We ran r2SCAN meta-GGA on copper in Fm-3m, no. 225 and found that its bulk modulus is 164 GPa. As measured, it has a bulk modulus of 137.3 GPa (fcc, 300 K, resonant ultrasound spectroscopy).
We ran r2SCAN meta-GGA on SnCaLi2S4 in I-42m, no. 121 and found that its bulk modulus is 36 GPa.
We ran r2SCAN meta-GGA on sodium trifluorostannate in R3c, no. 161 and found that its bulk modulus is 11 GPa.
We ran r2SCAN+rVV10 on KRbO in F-43m, no. 216 and found that its bulk modulus is 32 GPa.
We ran r2SCAN meta-GGA on Sn2AgLaO6 in Pmn21, no. 31 and found that its bulk modulus is 172 GPa.
When half-Heusler BiMgLi is calculated with r2SCAN meta-GGA, the bulk modulus is 34 GPa.
We ran r2SCAN meta-GGA on ScCsO2 in P63/mmc, no. 194 and found that its bulk modulus is 103 GPa.
When AuLuS2 in R-3m, no. 166 is calculated with r2SCAN+rVV10, the bulk modulus is 68 GPa.
We ran r2SCAN meta-GGA on Co3DyB2 in P6/mmm, no. 191 and found that its bulk modulus is 214 GPa.
When Al3V8B6 in Cmmm, no. 65 is calculated with r2SCAN meta-GGA, the bulk modulus is 184 GPa.
We ran r2SCAN meta-GGA on V2MgCN2 in P-3m1, no. 164 and found that its bulk modulus is 262 GPa.
We ran r2SCAN meta-GGA on omeiite (OsAs2) and found that its bulk modulus is 181 GPa.
When Ga10NiLa2 in I4/mmm, no. 139 is calculated with r2SCAN meta-GGA, the bulk modulus is 81 GPa.
We ran r2SCAN meta-GGA on germanium diphosphide in Pmc21, no. 26 and found that its bulk modulus is 21 GPa.
When Mn2LuB6 in Immm, no. 71 is calculated with r2SCAN meta-GGA, the bulk modulus is 212 GPa.
When PtSrO3 in Cmcm, no. 63 is calculated with r2SCAN meta-GGA, the bulk modulus is 163 GPa.